ZnBeS2 (space group Pna21) / DFT-r2SCAN / cell volume per atom 16.8 Å^3/atom
Zn2TiGeO6 (space group R3) / DFT-r2SCAN / cell volume per atom 10.1 Å^3/atom
orthorhombic Ti2CuO5 (space group Cmcm) / r2SCAN+U / cell volume per atom 11.4 Å^3/atom
Ni2LiO4 spinel / DFT-r2SCAN / cell volume per atom 9.2 Å^3/atom
PaTaC2 (space group Pnma) / DFT-r2SCAN / cell volume per atom 13.8 Å^3/atom
cubic GaCoSc2 (space group Fm-3m) / DFT-r2SCAN / cell volume per atom 17.4 Å^3/atom
tetragonal FeMg3O4 (space group I4/mmm) / r2SCAN+U / cell volume per atom 9.6 Å^3/atom
tetragonal Co2YB2 (space group I4/mmm) / DFT-r2SCAN / cell volume per atom 11.8 Å^3/atom; vs experimental value: volume = 11.84 Å³/atom (diffraction)